Simulation summary

HSE run on TiSnO4 (titanium tin oxide) (I-4m2, no. 119) finished: calculated band gap = 3.9 eV
r²SCAN run on In4Se5S3 (Cm), Cm order with 33% unlike pairs (remark: doubtful: it includes the strain energy of another functional's geometry) finished: energy of formation = -0.5 eV/atom
HSE run on C10H16N2O8Pd (P1), at 1 GPa finished: calculated smallest direct gap = 4.384 eV
r²SCAN run on Na2Te5 (sodium telluride) (C2/m, no. 12) (remark: doubtful: the gap is so narrow that the bands may be crossed or inverted) finished: calculated smallest direct gap = 0.308 eV
r²SCAN run on Ca2GaO3Br (P4/nmm, no. 129), external pressure of 9 GPa finished: calculated band gap = 4.1 eV
r²SCAN run on NaSnF2Br (P21/m, no. 11), same cell size and shape as NaSnF2Cl finished: hole mass (harmonic mean over directions) = 1.191 m_e
HSE06+D3 run on SnS2 (R-3m), -1.2% uniaxial strain along [1-100] finished: calculated band gap = 2.1 eV; vs observed: unstrained SnS2 (hexagonal, P-3m1): band gap 2.3 eV
r²SCAN run on KSeO4 (P-1), +1.5% uniaxial strain along [100] finished: volume = 17 Å³/atom
GGA-PBEsol run on BaSrAgP (barium strontium silver phosphide) (F-43m, no. 216) finished: shear modulus (Hill average) = 24.74 GPa, Young's modulus (Hill average) = 61.94 GPa, elastic constant C11 = 83.33 GPa, elastic constant C12 = 20.69 GPa, elastic constant C44 = 21.12 GPa, median energy of the optical transitions = 0.977 eV
r²SCAN+rVV10 run on Sn3HfS3Se5 (P3m1, no. 156) finished: hole mass (harmonic mean over directions) = 0.626 m_e
r²SCAN run on CsVAs2O7 (C2, no. 5), biaxial ε_∥ = +3%, (010) plane finished: largest spin moment on one atom = 1.856 μB, energy relative to the unstrained cell = 5.847 meV/atom, mean in-plane stress, positive in tension = 1.815 GPa
SCAN+rVV10 run on LuRu2BP (Cmcm) finished: energy of formation = -0.7 eV/atom
r²SCAN run on Co3Ir2Si5 (C2/m), +0.8% uniaxial strain along [100] finished: density of states within about 0.2 eV of the Fermi level = 0.463 states/eV per atom, energy relative to the unstrained cell = 0.341 meV/atom, uniaxial stress, positive in tension = 1.169 GPa
vdW-DF3-opt1 run on Kr (Im-3m, no. 229) finished: volume = 43 Å³/atom
HSE03 run on AgBC4P4 (P-43m, no. 215) finished: mean electron mass = 1.95 m_e
N12 run on intermetallic Hf2FeIr3 (Cmmm, no. 65), uniaxial [001] strain of +1.5% finished: volume = 15 Å³/atom
HSE run on In4Al3P5As2 (R3m, no. 160), external pressure of 4 GPa finished: volume = 23 Å³/atom
MVS run on Ag2NiAu (P4/mmm), at 4.5 GPa finished: calculated band gap = 0.0 eV
PET-OMat-S (machine-learned potential) run on Mg2NbN3 (magnesium niobium nitride) (Cmce, no. 64) finished: lowest optical phonon at the zone centre (negative if imaginary) = -158.2 cm⁻¹
GGA-PBEsol run on TiNbC (titanium niobium carbide) (P3m1, no. 156), ordering with P3m1 symmetry, 25% of pairs unlike finished: energy of formation = -0.6 eV/atom
HSE run on intermetallic Ta3Pb (I-42m, no. 121) finished: density of states within about 0.4 eV of the Fermi level = 0.412 states/eV per atom
SevenNet-l3i5 (machine-learned potential) run on Ba3BiAs4 (barium bismuth arsenide) (Immm, no. 71) (remark: without LO-TO splitting) finished: top optical phonon = 233 cm-1
r²SCAN+rVV10 run on intermetallic Zr5Pt4Au (P4/mmm, no. 123) finished: volume = 18 Å³/atom
r²SCAN run on Sc5PTe4 (Immm, no. 71) finished: volume = 24 Å³/atom
r²SCAN run on Cu4ZnCdSi2S4Se4 (P1, no. 1), uniaxial [010] strain of -1% finished: mean electron mass = 0.18 m_e
GGA-PBEsol run on CaV2O6 (calcium vanadium oxide) (P-31m, no. 162) finished: volume = 12 Å³/atom
HSE run on Ta3MoN2 (tantalum molybdenum nitride) (P3m1, no. 156) finished: density of states within about 0.4 eV of the Fermi level = 0.436 states/eV per atom
HSE run on Sc8Te3Se9 (C2), +4.5% biaxial strain in the (010) plane finished: calculated band gap = 1.3 eV
r²SCAN run on HgSe (mercury selenide) (I-43m, no. 217) finished: volume = 38 Å³/atom; vs observed: HgSe (F-43m): volume 27.98 Å³/atom (diffraction)
GGA-PBEsol run on intermetallic NbRu2In (Fm-3m, no. 225) finished: volume = 16 Å³/atom
PBEsol+U run on GaCoF6 (R-3) finished: calculated band gap = 0.0 eV
PBEsol+SOC run on intermetallic Ca2Rh3Pt (R-3m, no. 166), external pressure of 7.5 GPa finished: density of states within about 0.2 eV of the Fermi level = 0.783 states/eV per atom